* orthorhombic Cd₄Se₃Te [Pmm2]: QSGW QSGW direct band gap 1.89 eV
* trigonal Ca₂MgO₃ [P3̄m1]: QSGW QSGW direct band gap 8.29 eV
* beta-tin selenide [Cmcm]: QSGW QSGW direct band gap 0.98 eV; vs experiment: SnSe (orthorhombic layered Pmcn, Pnma): smallest direct gap 1.05 eV (300 K, polarised white-light reflection/transmission)
* SbO(PO4) [C2/c]: QSGW QSGW direct band gap 7.45 eV
* ZnInAsSe [R3m]: QSGW QSGW direct band gap 1.49 eV
* orthorhombic Hg₂MgSe₃ [Imm2]: QSGW QSGW direct band gap 1.49 eV